| Crystal | Symmetry | System | experiment | Functional | Remark | Highest Γ-point phonon frequency [cm^-1] |
|---|---|---|---|---|---|---|
| BaSe2S | Cc, monoclinic | - | - | r2SCAN | doubtful: it relaxed to a cell whose proportions differ from the given one's by over 8%; without LO-TO splitting | 349 |
| Mg3VO4 | P2/c, monoclinic | -3.6% biaxial strain in the (100) plane, other dimensions held | - | HSE06 | without LO-TO splitting | 651 |
| InAl3N3Sb | Pm, monoclinic | - | - | r2SCAN | without LO-TO splitting | 760 |
| ordered RuAl0.75In2.25 | P1, triclinic | +1.2% biaxial strain in the (001) plane | - | PBEsol | without LO-TO splitting | 346 |
| BaAl2Se4 | Ama2 | - | - | PBEsol | without LO-TO splitting | 388 |
| InSBr | Pmn2_1, orthorhombic | - | - | rVV10 | without LO-TO splitting | 287 |
| ZnTe | - | - | highest zone-centre phonon 176.8 cm⁻¹ (inelastic neutron scattering at room temperature) | LDA | without LO-TO splitting | 190 |
| K3NaMoWO8 | P3m1, trigonal | +0.5% uniaxial strain along [11-20] | - | r2SCAN | without LO-TO splitting | 958 |